Computed values

MgCdB4 (Pmma, #51) by PET-MAD-S 1.6 (machine-learned potential) → volume 10 A^3/atom
FeCu (P4/mmm, #123) by MACE-MPA-0 (machine-learned potential) → volume 12 A^3/atom
Ag2B (Immm, #71), at 4 GPa by PET-OMAD-S (machine-learned potential) → volume 14 A^3/atom
SnGeSe2 (C2/m, #12), -2% uniaxial strain along [0001] by PET-MAD-S 1.6 (machine-learned potential) → volume 25 A^3/atom
TaNbC2 (P-6m2, #187), at 10 GPa by PBEsol → volume 11 A^3/atom
VNO2Cl6 (Cmmm, #65) by r²SCAN+D3(BJ) → volume 21 A^3/atom
RaSiCl6 (R-3, #148) by PET-MAD-S 1.6 (machine-learned potential) → volume 25 A^3/atom
Cs2AgSnBr5Cl (I4mm) by PBEsol → volume 32 A^3/atom
NaMgSb (P4/nmm, #129), -1% uniaxial strain along [110] by PBEsol → volume 27 A^3/atom; vs experiment: unstrained NaMgSb (P4/nmm): volume 27.57 Å³/atom (diffraction)
C4H4N8O2 (P21/c) by r²SCAN+D3(BJ) → volume 10 A^3/atom; vs experiment: volume 10.03 Å³/atom (153 K, diffraction)
C9H3F2NO2S (C2/c, #15) by r²SCAN+D3(BJ) → volume 12 A^3/atom
C4Cl6Ge2O4Ru (P21/c), at 2 GPa by optB88-vdW → volume 19 A^3/atom; vs experiment: C4Cl6Ge2O4Ru (P21/c) at ambient pressure: volume 22.58 Å³/atom (diffraction)